Calculated properties

At the SCAN level, LiSbTe2 [R-3m] shows a computed VBM–CBM gap of 0.78 eV. At the GGA-PBE level, TiSi [Cmmm] (uniaxial [001] strain of +1.5%) (remark: without LO-TO splitting) shows a highest optical phonon frequency at Γ of 343 1/cm. At the PBE0 level, CsCdBr3 [P63/mmc] (+1% uniaxial strain along [0001]) shows a computed VBM–CBM gap of 4.65 eV. Experimentally, unstrained CsCdBr3 (P63/mmc) has an optical gap of 4.1 eV (experimental value quoted from earlier work). According to DFT-LDA, YSn3 [Pm-3m] has a compression modulus of 70 GPa. According to DFT-LDA, SnSSe [C2/m] has a reciprocal of the direction-averaged inverse hole effective mass of 0.461 m0. According to r²SCAN, H2ZrTeO6 [R-3] (under an applied pressure of 4 GPa) has a cell volume per atom of 9.0 Å^3/atom. At the SevenNet-0 (machine-learned potential) level, Ta2CdBa3O9 [P-3m1] (+0.75% equibiaxial strain in (0001)) shows a cell volume per atom of 15.2 Å^3/atom. According to GGA-PBEsol, Ru2Cu2AsSb [P4mm] (remark: doubtful: it includes the strain energy of another functional's geometry) has a ΔE_f of -0.03 eV atom⁻¹. At the GGA-PBEsol level, Zr3C2 [P63/mmc] (at 2 GPa) shows a ΔV/V of -1.452 %. According to GGA-PBE, Ga5PAs4 [I-4] has a ΔE_f of -0.37 eV atom⁻¹. At the r²SCAN level, CuPbCeO4 [I4mm] shows a cell volume per atom of 14.5 Å^3/atom. At the HSE06@PBE level, a sheet of SnBi2Te4 shows a computed minimum direct band gap of 1.156 eV. At the PW91 level, AgS [C2/c] shows a cell volume per atom of 20.6 Å^3/atom. According to GGA-PBEsol, ordered PbSe0.5Te0.5 [R-3m] has a cell parameter a of 4.430 Å, a cell parameter along the c axis of 21.69 Å, a mass density of 8.394 g/cc, a mean NN distance of 3.099 Å, a shortest Pb–X distance (X in the first shell) of 3.064 Å and a maximum first-shell Pb–neighbour separation r_max of 3.202 Å. According to r2SCAN+D4, ordered Mg0.5Zn0.5O [P3m1] (-3% equibiaxial strain in (10-10)) has a reciprocal of the direction-averaged inverse hole effective mass of 1.260 m0. According to PET-OMat-S (machine-learned potential), AlCuAg [I4mm] (under an applied pressure of 16 GPa) has a cell volume per atom of 13.1 Å^3/atom. According to GGA-PBEsol, W2NbSi6 [Fmmm] has a density of states N(E) averaged over approximately E_F ± 0.2 eV of 0.272 states/eV per atom. According to vdW-DF-cx, Sn2SeTe [R-3m] has a cell volume per atom of 29.6 Å^3/atom. According to GGA-PBEsol, antifluorite Rb2Se [Fm-3m] has an average electron effective mass of 0.31 m0. At the GGA-PBE level, NdNi6Sn6 [Cmcm] shows a cell parameter a of 8.691 Å, a cell parameter along the b axis of 18.92 Å and a cell parameter along the c axis of 5.462 Å. At the rigid-ion Morse (force field) level, CaBaGe2O6 [P4/mmm] shows a compression modulus of 198 GPa. According to GGA-PBEsol, In2Ni3Cu [P-6m2] (-0.5% equibiaxial strain in (0001)) has a density of states N(E) averaged over approximately E_F ± 0.2 eV of 0.508 states/eV per atom and a strain energy E_s of 0.885 meV per atom. According to DFT-LDA, AlSc3Y3N7 [R3m] has a cell volume per atom of 11.8 Å^3/atom. At the r2SCAN+rVV10 level, Nb5Si3 [I4/mcm] shows a density of states N(E) averaged over approximately E_F ± 0.4 eV of 0.385 states/eV per atom.